PBEsol run on Ti4IrCu3 (P4mm) finished: lowest Γ-point phonon frequency excluding acoustic modes (imaginary reported as negative) = 50.75 cm-1
r2SCAN run on BeZn4S4Te (#160), -3.6% [11-20] uniaxial strain finished: theoretical bandgap energy = 0.42 eV
PBEsol run on InAlBP3 (#8) (remark: without LO-TO splitting) finished: highest phonon wavenumber at q = 0 (without LO–TO splitting) = 685 cm-1
r2SCAN run on EuMn2Bi2 (#164) (remark: not the ground state) finished: ΔEf = -0.40 eV/atom
SevenNet-0 (machine-learned potential) run on NiAgIn (#74) (remark: without LO-TO splitting) finished: highest phonon wavenumber at q = 0 (without LO–TO splitting) = 243 cm-1
HSE06 run on Cs2HgFBr3 (#71) finished: theoretical min. direct gap = 3.287 eV
PET-MAD-S 1.6 (machine-learned potential) run on MgCd3SeTe3 (#25), +2% [010] uniaxial strain finished: mean atomic volume = 33.2 Å3/atom
optB88-vdW run on CaSbS2Br (#12) finished: directionally averaged hole effective mass (harmonic mean) = 2.886 m0
PBEsol run on Bi2Ti4O11 (C2/m), -2% biaxial strain in the (001) plane finished: theoretical min. direct gap = 2.540 eV
rVV10 run on L12 FePd3 finished: magnetic moment = 1.06 Bohr magnetons per atom [measured: net moment = 1.1 μB/atom (reduced to 0 K, by magnetic induction measurements)]
PBEsol run on Ba2HFI2 (#115) finished: Hill shear modulus = 17.64 GPa, Young's modulus (Voigt–Reuss–Hill average) = 44.79 GPa, elastic stiffness constant C11 = 58.57 GPa, elastic stiffness constant C12 = 24.15 GPa, elastic stiffness constant C13 = 24.37 GPa
LDA run on CuAlSSe (#9) finished: directionally averaged hole effective mass (harmonic mean) = 0.453 m0
sX-LDA run on ScRh3 (#221) finished: density of states within about 0.2 eV of the Fermi energy = 0.543 states/eV per atom, average electron speed at the Fermi level = 6.654 10⁵ m/s
PBEsol run on La2LuAlS6 (#146) finished: Debye temperature ΘD from the average sound velocity = 258.4 K
rev-vdW-DF2 run on Pd2AuCu (#123) (remark: doubtful: it includes the strain energy of another functional's geometry) finished: ΔEf = -0.09 eV/atom
HSE06 run on Zn2SSe (#122), (110) plane strained biaxially by -0.5% finished: mean atomic volume = 21.4 Å3/atom
PET-MAD-S 1.6+D3(BJ) (machine-learned potential) run on Zn2VN3 (#36) finished: mean phonon thermal conductivity κph at a temperature of 300 K = 32.38 W/m-K, directionally averaged lattice thermal conductivity at 300 K without isotope scattering = 34.06 W/m-K
AK13 run on In2AlP2N (Cm) finished: theoretical bandgap energy = 1.07 eV
MACE-MPA-0 (machine-learned potential) run on TiZn2Si (#123), (001) plane strained biaxially by +2% (remark: without LO-TO splitting) finished: highest phonon wavenumber at q = 0 (without LO–TO splitting) = 268 cm-1
HSE06 run on Cu2CdSiSSe3 (#8) finished: smallest first-neighbour distance of cadmium = 2.587 Å, maximum first-shell Cd–neighbour separation r_max = 2.670 Å
DD-r2SCANH run on SO2Cl2 (#43), under an applied pressure of 6 GPa finished: theoretical bandgap energy = 7.29 eV
r2SCAN run on Rb2KTlI4 (#10) finished: lowest Γ-point phonon frequency excluding acoustic modes (imaginary reported as negative) = 23.42 cm-1
PET-OMat-S (machine-learned potential) run on SbGa4As5 (#160) finished: lowest Γ-point phonon frequency excluding acoustic modes (imaginary reported as negative) = 14.89 cm-1
MS0 run on ScAgSe2 (#113) finished: directionally averaged hole effective mass (harmonic mean) = 0.455 m0
PBEsol run on LaRu2Cu2C (#123) finished: lowest Γ-point phonon frequency excluding acoustic modes (imaginary reported as negative) = 101.1 cm-1
PBEsol run on Rh3Cd (#194) finished: ΔEf = 0.10 eV/atom
LDA run on AuAg (#129) finished: mean atomic volume = 16.5 Å3/atom
PET-OMat-S (machine-learned potential) run on MgIn2Te4 (#111) finished: ΔEf = -0.50 eV/atom
r2SCAN run on La2HfO5 (C2/c) finished: static dielectric constant = 23.8
r2SCAN run on IrNiCu (#156) finished: lowest Γ-point phonon frequency excluding acoustic modes (imaginary reported as negative) = 101.7 cm-1
r2SCAN run on NaLiZnPbSe4 (#7) finished: CBM effective mass = 0.29 m0
LDA run on W3Mo5 (#115) finished: theoretical bandgap energy = 0.00 eV